At the r2SCAN level, Mo2Si in P-31m, #162 shows a theoretical band gap of 0.00 eV.
At the full matrix elements in PBEsol, on HSE06's bands level, PbSnS3 in Pnma shows a hole mobility from full matrix elements of 44 cm²/(V s).
According to r2SCAN, Th2Mn2C3 in C2/m, #12 has a theoretical band gap of 0.00 eV.
According to r2SCAN+DMFT at 600 K with no U on the anions, paramagnetic, from the conductivity under 0.5 eV, NaRuO4 in I41/a, #88 (double counting: following, bands: r2scan, kelvin: 600, wavelength: 633) has a plasma energy of the conductivity under 0.5 eV by DMFT of 1.76 eV.
At the r2SCAN+rVV10 level, Ag3GeTe4 in Pm-3m, #221 shows a formation energy of -0.03 eV/atom.
At the perturbation theory (r2SCAN) level, Cu2HgSiTe2S2 in C2 shows an electronic permittivity, as AMSET was given it of 10.9.
At the r2SCAN level, CaAl4O7 in C2/c, #15 shows a lattice thermal conductivity along a at 300 K by the Boltzmann equation in r2SCAN of 8.83 W/(m K), a lattice thermal conductivity along b at 300 K by the Boltzmann equation in r2SCAN of 7.98 W/(m K), a lattice thermal conductivity along c at 300 K by the Boltzmann equation in r2SCAN of 11.79 W/(m K), a free path beyond which half of the heat is carried at 300 K by the Boltzmann equation in r2SCAN of 39.3 nm, a mean lattice thermal conductivity with one isotope of each element at 300 K by the Boltzmann equation in r2SCAN of 9.69 W/(m K) and a share of the heat-carrying phonons' scattering that is by four-phonon collisions at 300 K by the Boltzmann equation in r2SCAN of 6.9 %.
At the Boltzmann equation in PET-MAD, on a structure that the potential relaxed and DFT didn't level, zincblende BeO (temperature: 300) shows a mean lattice thermal conductivity at 300 K by the Boltzmann equation in a learned potential of 275.01 W/(m K), a lattice thermal conductivity in its best direction at 300 K by the Boltzmann equation in a learned potential of 275.01 W/(m K), a lattice thermal conductivity in its worst direction at 300 K by the Boltzmann equation in a learned potential of 275.01 W/(m K), a ratio of the best direction's lattice thermal conductivity to the worst's at 300 K by the Boltzmann equation in a learned potential of 1.00, a mean lattice thermal conductivity with one isotope of each element at 300 K by the Boltzmann equation in a learned potential of 278.91 W/(m K) and a mean width of the phonons, as a share of their frequency, at 300 K by the Boltzmann equation in a learned potential of 0.20 %. In the lab, BeO (P63mc) shows a thermal conductivity of 370 W/(m K) (300 K).
At the AMSET (r2SCAN's bands fitted to HSE06's, without spin-orbit coupling) level, LiNbO3-type ZnSnO3 (temperature: 300, bands: hse06, carriers: electrons, doping: 19) shows a mobility of electrons at 300 K by AMSET of 192 cm²/(V s), a mobility of electrons at 300 K by AMSET along the second-best axis of 193 cm²/(V s), a share of polar phonons in the pure crystal's scattering of electrons at 300 K of 95 %, a rate at which polar phonons scatter electrons in the pure crystal at 300 K of 35.7 per ps, a mobility with 10¹⁹ electrons per cm³ at 300 K by AMSET of 175 cm²/(V s) and a conductivity with 10¹⁹ electrons per cm³ at 300 K by AMSET of 281 S/cm. When ZnSnO3 (phase not stated) is measured, the electron mobility is 15 cm²/(V s) (film, 1e+20 carriers per cm³, Hall mobility, approximate value).
At the an independent-particle absorption spectrum (r2SCAN, shifted to HSE06's gap) level, ZnTe in F-43m, #216 shows a photon energy at which absorption reaches 1 per μm of 2.33 eV, a long-wave birefringence by independent particles of 0.000, a spread of the onset of absorption between polarisations of 0.00 eV, a long-wave refractive index by independent particles of 2.72, an electronic permittivity by independent particles of 7.40 and a limiting solar efficiency of a film 100 nm thick of 8.6 %. In experiments on ZnTe (F-43m), the refractive index is 3.06 (zincblende, single crystal, at 589 nm, 298 K) and the electronic permittivity is 7.28.
According to r2SCAN+rVV10, Zn2TeS in P-4m2, #115 has a net magnetic moment of 0.00 μB/atom.
At the r2SCAN level, Bi4O7 in P-1, #2 shows a bulk modulus of 79 GPa. When Bi4O7 (P-1) is measured, the bulk modulus is 101 GPa (synchrotron powder XRD in a diamond anvil cell).
At the HSE06, on the structure from r2SCAN, of the electrons alone, at long wavelengths level, LiBeSb in P63mc, #186 shows a refractive index in HSE06 of 3.393 and a birefringence in HSE06 of 0.110.
According to r2SCAN, the (001) surface of ThCr2Si2C in P4/mmm, #123 has a work function of 2.88 eV.
According to HSE06, InTaO3 in C2/m, #12 has a volume of 17.5 Å³/atom.
According to r2SCAN+rVV10, Mg3Ta6O11 in P-3m1, #164 has a shear modulus of 101 GPa and a Young's modulus of 261 GPa.